Simulation summary

Compound	Symmetry	System	Functional	Theoretical band gap [eV]	measured
Ti₅Ni₃Pd₃Al	Imm2, No. 44	-	r²SCAN	0.00	-
Ni7In3	C2/m	-	r²SCAN	0.00	-
(101) Ti₅Ga₃ surface	I4/mcm, No. 140	film 8.9 angstroms in thickness	HSE06	0.00	-
LaScV₂O₈	I-4m2, No. 119	-	PBEsol+U	2.76	-
Sc2Te3	C2/m	(010) surface, 12.2 Å film	HSE06	1.30	-
(100) ordered BaSe₀.₈Te₀.₂ surface	Immm, No. 71	film 4.7 angstroms in thickness	r²SCAN	2.86	-
Pt₂Au	P-3m1, No. 164	-	HSE06	0.00	-
HfZr2Ti2N5	Immm	-	HSE06	0.00	-
(11-20) LiNbO3-type magnesium titanium trioxide surface	-	film 10.1 angstroms in thickness	LDA+U	3.16	bulk MgTiO3 (geikielite, R-3): band gap = 3.7 eV
(11-20) Co₂Ni₇ surface	P-31m, No. 162	film 6.4 angstroms in thickness	LDA	0.00	-
(110) anatase titanium(IV) oxide surface	-	film 6.7 angstroms in thickness	HSE06	3.72	bulk TiO2 (anatase, I41/amd): band gap = 3.2 eV
MgHgGePbP4	I-4	-	PBE0	1.51	-
(001) Sc₂ZrN₃ surface	Immm, No. 71	film 4.8 angstroms in thickness	HSE12s	0.00	-
MgHf₂O₅	Cmcm, No. 63	-	HSE06@PBE	6.55	-
YGa3Al2	P-3m1	(10-10) surface, 7.8 Å film	HSE06	0.00	-
(110) Nb₂VMo surface	Fm-3m, No. 225	film 8.9 angstroms in thickness	GGA-PBEsol	0.00	-